First-principles data

In the lab, ZrNCl (R-3m) at ambient pressure shows an electronic permittivity of 5 (in the basal plane, optical reflectivity). According to PBE+D3(BJ), ZrNCl in R-3m (at 1.5 GPa) has a lowest optical phonon frequency at Γ (imaginary shown as negative) of 127.5 cm⁻¹, an average electronic part of the relative permittivity of 5.790, a zero-frequency electronic refractive index (directional average) of 2.406 and an optical anisotropy Δn (n_e − n_o) of -0.427.
According to PBEsol, Eu₂STe in No. 123 (uniaxial [001] strain of +2%, laterally clamped) has a calculated band gap of 0.00 eV.
At the MACE-MPA-0 (machine-learned potential) level, Li₃Ca₃CdPb in No. 166 shows a C44 of 7.84 GPa, a polycrystalline Poisson's ratio ν (Hill average) of 0.311, a longitudinal wave velocity of the polycrystalline aggregate of 3.195 km/s, a transverse wave speed c_T in a polycrystalline solid of 1.674 km/s and a θ_D from the mean sound velocity of 183.5 K.
According to PBE+D3(BJ), NaHZnSiO4 in P212121 has a CBM effective mass of 0.44 m₀.
According to PET-MAD-S 1.6 (machine-learned potential), ZrTiGe2 in R-3m (-1.6% uniaxial strain along [0001]) has a volume per atom of 18.7 Å³ per atom.
According to r²SCAN, SiGe in No. 119 (uniaxial [110] strain of +1%) has a lowest optical phonon frequency at Γ (imaginary shown as negative) of 91.14 cm⁻¹.
At the PBEsol level, WC-type niobium(III) nitride in No. 187 (uniaxial [11̄00] strain of +3%, laterally clamped) shows a mean nearest-neighbour distance of 2.227 Å, a shortest N–X distance (X in the first shell) of 2.227 Å and a longest N–X distance (X = first-shell neighbor) of 2.250 Å.
At the PBEsol level, W₃GeSi₅ in No. 8 (-3% (010) biaxial strain, out-of-plane dimension fixed) shows a strain energy E_s of 51.68 meV per atom and a direction-averaged in-plane stress σ_ip (positive for tension) of -21.85 GPa.